Calculations on Ni2Pd2GeSi (P4mm) with HSE yield a DOS near EF (about ±0.2 eV) of 0.124 states/eV per atom.

With r²SCAN, we obtain for Ag4Rh (I4/m) (-2.4% uniaxial strain along [001]) a length of lattice vector a of 6.429 angstrom, a lattice constant c of 3.972 angstrom, a crystal density of 10.81 g cm⁻³, a mean nearest-neighbour distance of 2.824 angstrom, a shortest Rh–neighbor distance in the first coordination shell of 2.833 angstrom and a first-shell Rh bond distance (max.) of 2.874 angstrom.

With SevenNet-l3i5 (machine-learned potential), we obtain for Cu4CdCaO6 (Pmm2) an atomic volume of 12.6 Å3/atom.

With r2SCAN+D3(BJ)-ATM, we obtain for SrBaSeSO8 (P3m1) a highest phonon frequency at q = 0 for the cell used in the calculation of 1163 cm^-1.

With HSEsol, we obtain for Co2IrNb (P4/mmm) (+1.6% biaxial strain in the (110) plane) (remark: without LO-TO splitting) an ω_max(Γ) of 267 cm^-1.

Calculations on CClN (Pmmn) with GW (G0W0 from PBE) yield a calculated energy gap of 9.18 eV.

With r²SCAN, we obtain for PtNi2Te6 (R-3) a formation energy from the elements of -0.30 eV/atom.

With r²SCAN, we obtain for In2ScYN4 (P4/mmm) (+1.2% biaxial strain in the (001) plane) (remark: doubtful) a lowest optical phonon frequency at Γ (imaginary shown as negative) of -116.5 cm^-1.

With GGA-PBEsol, we obtain for PdKCsI2Cl2 (P2/m) a formation energy from the elements of -1.29 eV/atom.

Calculations on SnCoLi2S4 (I-42m) with r²SCAN yield a lowest optical phonon frequency at Γ (imaginary shown as negative) of 108.2 cm^-1.

Calculations on NiAs-type MgSe with r²SCAN yield a calculated energy gap of 3.11 eV. When MgSe (zinc blende, F-43m) is measured, the band gap is 4.05 eV (300 K).

With r²SCAN, we obtain for α-PbO2-type GeO2 (Pbcn) (+1.5% biaxial strain in the (001) plane) an εs of 14.1. Measurements on unstrained GeO2 (P42/mnm) find a static permittivity of 14.5 (single crystal, in the basal plane, infrared reflectance).

With GGA-PBEsol, we obtain for Ta4WRu3 (I4/mmm) a lowest optical phonon frequency at Γ (imaginary shown as negative) of 104.8 cm^-1, a basal-plane ρe-ph at room temperature of 58.19 μΩ·cm, a phonon-limited electrical resistivity ρc at room temperature of 94.45 μΩ·cm, a λ of 1.088 and a conduction-electron mean free path at room temperature of 2.456 nm.

Calculations on MgLiCsO2 (C2/m) with MACE-MPA-0 (machine-learned potential) yield an atomic volume of 16.1 Å3/atom.

Calculations on InScSe2O6F2 (Pm) with r²SCAN yield a ⟨d⟩ from the In site to its 7 NNs of 2.183 angstrom.

With GGA-PBEsol, we obtain for Al4CdRhY2 (Amm2) a DOS near EF (about ±0.2 eV) of 0.358 states/eV per atom, a shear modulus (VRH average) of 56.84 GPa, a Hill-averaged Young's modulus of 141.8 GPa, a Poisson's ratio (Voigt–Reuss–Hill average) of 0.247, a vL (polycrystal) of 5.581 km s⁻¹ and a polycrystalline transverse sound velocity of 3.234 km s⁻¹.

Calculations on Ga4PAs3 (Pmm2) with AM05 yield an atomic volume of 22.1 Å3/atom.

With r2SCAN+SOC, we obtain for Ga4Mn (Pnnm) (remark: not the ground state) a DOS near EF (about ±0.2 eV) of 0.372 states/eV per atom, a largest atomic spin magnetic moment of 3.771 μ_B and a maximum magnitude of the site-projected orbital moment of 0.010 μ_B. As measured, Ga4Mn (cubic PtHg4 type, Im-3m) has an ordered moment of 0.8 μB (for Mn, 1.5 K, neutron powder diffraction).

With r²SCAN, we obtain for NiVTa2 (P4/mmm) an atomic volume of 14.9 Å3/atom.

Calculations on GaInBa6O10 (I-42m) with rev-vdW-DF2 yield a DOS near EF (about ±0.4 eV) of 1.101 states/eV per atom.

Calculations on Hf3MoC4 (Cmmm) with HSE (remark: without LO-TO splitting) yield an ω_max(Γ) of 739 cm^-1.

Calculations on Rb2SeO2F4 (I4/mmm) with HSE yield an electron band mass of 0.86 m0.

Calculations on Cd2BeSe3 (P3m1) with r2SCAN+D3(BJ)-ATM (remark: without LO-TO splitting) yield an ω_max(Γ) of 552 cm^-1.

With GGA-PBEsol, we obtain for Pb2SrCs2Se4 (C2/m) (remark: doubtful) a mean electronic dielectric constant ε∞ of 6.274 and a mean long-wavelength refractive index of 2.505.

With HSE, we obtain for HfCu2As2 (P-3m1) a formation energy from the elements of -0.55 eV/atom.

Calculations on BaAgGa3 (I4mm) (+2.4% biaxial strain in the (001) plane, other dimensions held) with optB88-vdW yield a DOS near EF (about ±0.2 eV) of 0.466 states/eV per atom, an elastic strain energy of 8.556 meV atom⁻¹ and a mean in-plane stress σ∥ (positive = tensile) of 2.168 GPa.

With HISS, we obtain for MgCa5Ge2O2 (Imm2) an orientationally averaged effective hole mass (harmonic average) of 0.135 m0.

With GGA-PBEsol, we obtain for GaHf2 (I4/mmm) (remark: without LO-TO splitting) an ω_max(Γ) of 172 cm^-1.

Calculations on Cd4ZnSTe4 (R3m) (-1.5% biaxial strain in the (11-20) plane) with HSE yield a length of lattice vector a of 4.448 angstrom, a lattice constant c of 54.29 angstrom, a crystal density of 5.584 g cm⁻³, a mean nearest-neighbour distance of 2.679 angstrom, a shortest Zn–neighbor distance in the first coordination shell of 2.641 angstrom and a first-shell Zn bond distance (max.) of 2.709 angstrom.

With GGA-PBEsol, we obtain for MoTiSi2C4 (P3m1) (remark: without LO-TO splitting) an ω_max(Γ) of 758 cm^-1.

With r²SCAN, we obtain for PtNiNb (C2/c) (+1.5% biaxial strain in the (001) plane) a lowest optical phonon frequency at Γ (imaginary shown as negative) of 86.71 cm^-1.

Calculations on RuZr3 (Immm) with GGA-PBEsol yield an atomic volume of 19.3 Å3/atom.